DFT results

Formula & Space group & System & Theory & Cell volume per atom [A^3/atom] & observed \\
\hline
IrCo2 & C2/c & -1.5% biaxial strain in the (001) plane & GGA-PBE & 11.9 & - \\
α-Li3N & - & uniaxial strain ∥ [0001]: -1% & PET-MAD-S 1.6 (machine-learned potential) & 10.8 & unstrained Li3N (P6/mmm): volume 11.36 Å³/atom (diffraction) \\
InBPAs & R3m, rhombohedral & - & GGA-PBEsol & 19.2 & - \\
GaBP2 & P-4m2, tetragonal & - & optB88-vdW & 16.3 & - \\
ZrPbO2Se & P4/mmm, tetragonal & at p = 5 GPa & GGA-PBE & 18.3 & - \\
MgZn3O4 & P3m1 & -1% uniaxial strain along [0001] & GGA-PBE & 12.3 & - \\
CaCr2SnO6 & C2 & - & PBE+U & 12.3 & - \\
Ga5InAs6 & Pmm2 & - & GGA-PBEsol & 23.6 & - \\
ZrHfCN & Cm & +2% biaxial strain in the (010) plane & revPBE & 12.9 & - \\
ZrVN2 (zirconium vanadium nitride) & P4/mmm, tetragonal & - & GGA-PBEsol & 10.4 & - \\
GaAs (gallium arsenide) & - & uniaxial strain ∥ [110]: +1% & GGA-PBE & 24.1 & unstrained GaAs (F-43m): volume 22.59 Å³/atom (diffraction) \\
HfTa5N6 (hafnium tantalum nitride) & P-31m, trigonal & - & SevenNet-l3i5 (machine-learned potential) & 11.0 & - \\